DFT results

* LaNi3PtIn6 in Amm2: HSE06 average volume per atom 19 Å3/atom
* In2AlSe4 in I-4, +1.5% biaxial strain in the (001) plane: PET-OMat-S (machine-learned potential) average volume per atom 31 Å3/atom
* La8AsP3Sb4 in I4/mmm: HSE06 average volume per atom 32 Å3/atom
* L10 TiIr, -0.8% uniaxial strain along [110]: SevenNet-0 (machine-learned potential) average volume per atom 15 Å3/atom; vs observed: unstrained TiIr (P4/mmm): volume 14.74 Å³/atom (diffraction)
* hexagonal WC in P-6m2, -0.75% biaxial strain in the (11-20) plane: MS-PBEl average volume per atom 10 Å3/atom; vs observed: unstrained WC (P-6m2): volume 10.38 Å³/atom (diffraction)
* Pb3ZnSe4 in P-43m: LDA average volume per atom 33 Å3/atom
* In3VO7 in R3m, +1% biaxial strain in the (0001) plane: PET-MAD-S 1.6+D3(BJ) (machine-learned potential) average volume per atom 15 Å3/atom
* LiGa6Al in P4/mmm, at 10 GPa: MS2 average volume per atom 15 Å3/atom
* Y2ScAlO6 in R-3, +1.6% uniaxial strain along [0001]: LDA average volume per atom 11 Å3/atom
* beta-PbO in Pbcm, +1.2% biaxial strain in the (100) plane: r²SCAN+rVV10 average volume per atom 20 Å3/atom; vs observed: unstrained PbO (Pbcm): volume 19.08 Å³/atom (diffraction)
* Cs3H2F in Cmmm: SOGGA11 average volume per atom 44 Å3/atom
* Ti6AlSnC2 in Fm-3m: SOGGA average volume per atom 14 Å3/atom
* Ba2CdZnO2S2 in P3m1: r²SCAN+rVV10 average volume per atom 22 Å3/atom
* Ba4Sn2Sb5 in P2/m: PET-OMat-S (machine-learned potential) average volume per atom 37 Å3/atom
* Ca2PdAu3Ga2 in P3m1: PBEsol average volume per atom 20 Å3/atom
* ordered Cd0.25Hg0.75S in R3m: Stillinger-Weber (force field) average volume per atom 25 Å3/atom
* Ga2SeS in P21/m: LDA average volume per atom 22 Å3/atom
* Fe3C in P6322, -2.25% biaxial strain in the (0001) plane: PBEsol average volume per atom 9 Å3/atom; vs observed: unstrained Fe3C (Pnma): volume 9.69 Å³/atom (240 K, diffraction)
* Pt2Si3 in P63/mmc, +2% biaxial strain in the (10-10) plane: SevenNet-l3i5 (machine-learned potential) average volume per atom 16 Å3/atom
* Ta2Mn3Al in P4/mmm, -3.6% biaxial strain in the (110) plane: optB86b-vdW average volume per atom 13 Å3/atom
* C14H18Br2At2N2 in P-1: PBEsol average volume per atom 13 Å3/atom
* C12H6N2O2S in P21/c: PET-OMAD-S+D3(BJ) (machine-learned potential) average volume per atom 10 Å3/atom; vs observed: volume 10.99 Å³/atom (120 K, diffraction)
* A15 V3Al: LDA average volume per atom 13 Å3/atom
* NbCo2 in P63/mmc: PET-OMat-S (machine-learned potential) average volume per atom 13 Å3/atom; vs observed: NbCo2 (Fd-3m): volume 12.95 Å³/atom (diffraction)
* Cd2Hg4S3Se3 in Cm, -0.8% biaxial strain in the (100) plane: r2SCAN average volume per atom 28 Å3/atom
* CuGa2PS2 in I-4m2: TM average volume per atom 19 Å3/atom
* ZrNbVN3 in Imm2, -0.8% biaxial strain in the (001) plane: MACE-MPA-0 (machine-learned potential) average volume per atom 11 Å3/atom
* Ti4AlGaC2 in P-6m2: LAK average volume per atom 14 Å3/atom
* ScBi3Ru2O9 in C2/m, at 20 GPa: PBEsol (remark: doubtful) average volume per atom 11 Å3/atom
* AgCuIn in P-6m2, at 3 GPa: r2SCAN average volume per atom 17 Å3/atom
* KZnCoH6 in P312, at 10 GPa: PET-OMat-S (machine-learned potential) (remark: doubtful: it relaxed to a cell whose proportions differ from the given one's by over 8%) average volume per atom 8 Å3/atom
* NbW3Mo in Fmm2, at 2 GPa: PBEsol average volume per atom 16 Å3/atom